| Formula | Symmetry | Case | Functional | Remark | Result | measured |
|---|---|---|---|---|---|---|
| MoWSe2Te2 | No. 156 | Bi incorporated on the Se sublattice (Bi_Se) (next to 3 Mo), 1 in every 8 substituted | PET-OMat-S (machine-learned potential) | doubtful: it includes the strain energy of another functional's geometry | energy of substitution 1.69 eV | - |
| W2MoVS8 | Pmm2 | Sb substituting for W (site 1 of 2), 1 in 4 | LDA | - | mean density of states in a window of roughly ±0.4 eV centred on E_F 0.371 states/eV per atom | - |
| VTi4N5(001) | No. 71 | t_film = 7.4 Å | PET-MAD-S 1.6 (machine-learned potential) | - | surface energy σ 3.03 J m-2 | - |
| α-GaAgO2(11-20) | No. 166 | t_film = 7.5 Å | HSE06@PBE | - | theoretical band gap 1.92 eV | bulk GaAgO2 (R-3m): optical gap = 2.38 eV (optical onset) |